DFT results

| crystal | symmetry | case | experimental value | functional | result |
|---|---|---|---|---|---|
| BiAs2InSe2Te4 | #6 | - | - | r²SCAN | computed lowest direct bandgap 0.363 eV |
| BaTeF6 | C2 | - | - | HSE | computed lowest direct bandgap 6.039 eV |
| La3YAl2O9 | #156 | - | - | GGA-PBEsol | computed lowest direct bandgap 2.653 eV |
| C6Cl4O6Ru2 | #12 | under 2 GPa | - | DD-RSH-CAM | computed lowest direct bandgap 5.813 eV |
| BaCa2ZnSnSiO8 | #143 | - | - | mTASK | computed lowest direct bandgap 4.744 eV |
| KAgC2N2 | #166 | - | - | HSE | computed lowest direct bandgap 5.044 eV; hole effective mass mh* harmonically averaged over directions 3.149 m_0 |
| ZrPtS3Se | Pm | - | - | HSE | computed lowest direct bandgap 1.646 eV |
| Ca3MgMo4O16 | #5 | - | - | HSE | computed lowest direct bandgap 4.207 eV |
| MgAg2SnSe4 | I-42m | +1.5% biaxial strain in the (110) plane | - | TPSSh | computed lowest direct bandgap 0.819 eV |
| Li5HF4 | #12 | - | - | HSE | computed lowest direct bandgap 7.926 eV |
| C22H18O2 | #2 | under 1 GPa | - | DFT-LDA | computed lowest direct bandgap 1.850 eV |
| β-TeO2 | - | under 4 GPa | TeO2 (Pbca) at ambient pressure: optical gap 3.7 eV (optical absorption) | DD-r²SCANH | computed lowest direct bandgap 3.700 eV |